First-principles data

CsKSe in R-3m
functional: DFT (PBEsol)
lowest zone-centre optic mode frequency (negative when imaginary): 38.70 cm⁻¹
average electronic part of the relative permittivity: 3.558
directionally averaged long-wavelength refractive index: 1.886
birefringence Δn (ne − no): -0.019

Pb2ZnSnSe4 in P2/m
functional: HISS
mean atomic volume: 25.9 Å³/atom

ScNi4In in Cmmm
functional: DFT (PBEsol)
mean atomic volume: 14.1 Å³/atom

K2ScO6Cl in Fm-3m
functional: optB88-vdW
formation energy from the elements: -1.23 eV/atom

tetrataenite (NiFe), uniaxial strain ε = +3% along [100]
functional: optPBE-vdW
remark: without LO-TO splitting
ω_max(Γ): 278 cm⁻¹

GeSn3Te3Se in Amm2
functional: MS-PBEl
mean atomic volume: 30.1 Å³/atom

VCr3W2 in Amm2
functional: DFT (r2SCAN)
remark: doubtful: the reference from which the result counts may be unsound
formation energy from the elements: 0.12 eV/atom

Ag3ZrF7 in Cm
functional: LC-ωPBE
remark: without LO-TO splitting
ω_max(Γ): 548 cm⁻¹

Fe4Ir in I4/m
functional: vdW-DF-C09
remark: doubtful: it includes the strain energy of another functional's geometry
formation energy from the elements: 0.00 eV/atom

ordered Rb0.5Na0.5ZnP in P4mm
functional: optB88-vdW
direction-averaged hole mass mh (harmonic mean): 0.494 m₀

V5NbC2N4 in Amm2
functional: DFT (PBEsol)
formation energy from the elements: -0.81 eV/atom

Ag2GeS2Te in Imm2
functional: DFT (r2SCAN)
average electron effective mass: 0.10 m₀

Ta2Ru2VN5 in P-6m2
functional: DFT-LDA
mean density of states in a window of roughly ±0.2 eV centred on EF: 0.633 states/eV per atom

Na2CdGeSe4 in I-42m
functional: DFT (r2SCAN)
direction-averaged hole mass mh (harmonic mean): 0.938 m₀

barium calcium tungstate (Ba2CaWO6) in C2/m
functional: DFT-LDA
mean atomic volume: 14.2 Å³/atom
measured: Ba2CaWO6 (I4/m): volume 14.76 Å³/atom (diffraction)

Sr2CoAuN in P4/mmm
functional: hybrid DFT (HSE06)
formation energy from the elements: -0.40 eV/atom